Calculated properties

Compound & Symmetry & Case & Method & Remark & Result & measured \\
\hline
MoP & Fm$\bar{3}$m & - & GGA-PBEsol & without LO-TO splitting & highest zone-center phonon frequency 247 cm-1 & MoP (P-6m2): highest zone-centre phonon 409 cm⁻¹ (single crystal, Raman at room temperature) \\
CdZrO$_{3}$ & Pnma & - & r²SCAN & - & lowest optical phonon at the zone centre (negative if imaginary) -27.82 cm⁻¹; mean electronic relative permittivity 4.884; long-wavelength refractive index (mean over directions) 2.210 & - \\
rhombohedral Ca3SiO5 & R3m & -3.6% biaxial strain in the (10-10) plane & HSE & - & calculated smallest direct gap 4.736 eV & - \\
Ba2Pt3 & R-3m & - & MACE-MPA-0 (machine-learned potential) & - & bulk modulus 60 GPa & - \\
brownmillerite Ba$_{2}$In$_{2}$O$_{5}$ & - & +2.4% [100] uniaxial strain & r²SCAN & - & static dielectric constant 15.2 & - \\
Mg$_{2}$Sc$_{6}$C & Fm$\bar{3}$m & - & LDA & - & formation energy -0.20 eV/atom & - \\
ordered Mg$_{0.4}$Cd$_{0.6}$Se & R$\bar{3}$m & +3.6% [1$\bar{1}$00]/[11$\bar{2}$0] shear strain & GGA-PBEsol & - & lowest optical phonon at the zone centre (negative if imaginary) 29.29 cm⁻¹ & - \\
ordered TiGa$_{0.5}$Al$_{1.5}$ & Cmmm & - & TPSS & doubtful: it includes the strain energy of another functional's geometry & formation energy -0.46 eV/atom & - \\
BaPtSeO6 & P312 & - & r2SCAN+D3(BJ) & - & formation energy -1.36 eV/atom & - \\
Cu2GaSi & P4/mmm & on the lattice of Ni2GaSi & r²SCAN & - & density of states within about 0.2 eV of the Fermi level 0.365 states/eV per atom; Drude plasma energy (mean over directions) 9.627 eV; Drude plasma energy (in the basal plane) 9.196 eV; Drude plasma energy (along c) 10.43 eV; resistivity times mean free path, ρλ (mean over directions) 5.849 10⁻¹⁶ Ω m²; resistivity times mean free path, ρλ (in the basal plane) 6.299 10⁻¹⁶ Ω m² & - \\
CuHg$_{2}$InSe$_{4}$ & I$\bar{4}$2m & - & N12 & - & lowest optical phonon at the zone centre (negative if imaginary) 32.69 cm⁻¹ & - \\
ZrNbMoP$_{3}$ & R3 & constrained to the TaNbMoP$_{3}$ lattice & GGA-PBEsol & - & density of states within about 0.2 eV of the Fermi level 0.192 states/eV per atom & - \\
ScPdCuGe$_{2}$ & I$\bar{4}$m2 & ε$_{biax}$ = -3.6% in the (001) plane & r2SCAN+D3(BJ)-ATM & - & density of states within about 0.2 eV of the Fermi level 0.359 states/eV per atom; energy relative to the unstrained cell 23.32 meV/atom; mean in-plane stress, positive in tension -6.596 GPa & - \\
alpha-Bi$_{2}$Se$_{3}$ & - & +2.4% strain along the [11$\bar{2}$0] axis, no transverse cell relaxation & optB88-vdW & - & calculated band gap 0.20 eV & unstrained Bi2Se3 (tetradymite, R-3m): band gap 0.27 eV (298 K) \\
Al5As2Sb3 & I-4m2 & - & GGA-PBEsol & - & volume 26.5 Å³/atom & - \\
LaHfP$_{2}$ & R$\bar{3}$m & - & PET-MAD-S 1.6 (machine-learned potential) & - & formation energy -1.57 eV/atom & - \\
TaTi2SiC4 & P3m1 & -1.6% uniaxial strain along [0001] & HSE & - & calculated band gap 0.00 eV & - \\
Zr$_{3}$NbGa$_{2}$C$_{2}$ & P3m1 & - & GGA-PBEsol & - & bulk modulus 148 GPa & - \\
Al3NPAs & P3m1 & - & GGA-PBEsol & - & elastic constant C44 38.17 GPa; Poisson's ratio (Hill average) 0.320; Vickers hardness (empirical estimate) 5.776 GPa; longitudinal speed of sound in a polycrystal 6.747 km/s; transverse speed of sound in a polycrystal 3.474 km/s; elastic Debye temperature 445.8 K & - \\
ordered Si$_{0.5}$Sn$_{0.5}$ & P$\bar{6}$m2 & ε$_{biax}$ = +2% in the (0001) plane & HSE & - & calculated band gap 0.40 eV & - \\
ordered HgBeS$_{0.5}$Se$_{1.5}$ & P3m1 & - & r²SCAN & - & volume 22.1 Å³/atom & - \\
MnP-type NiSi & Pnma & - & r2SCAN+rVV10 & - & density of states within about 0.2 eV of the Fermi level 0.254 states/eV per atom & - \\
Ge & R$\bar{3}$m & - & vdW-DF & doubtful & density of states within about 0.4 eV of the Fermi level 0.645 states/eV per atom; highest zone-centre vibration of the computed cell 137.0 cm⁻¹ & - \\
Al$_{4}$N$_{3}$P & Pm & ε$_{biax}$ = -1.5% in the (001) plane & HSE & without LO-TO splitting & highest zone-center phonon frequency 749 cm-1 & - \\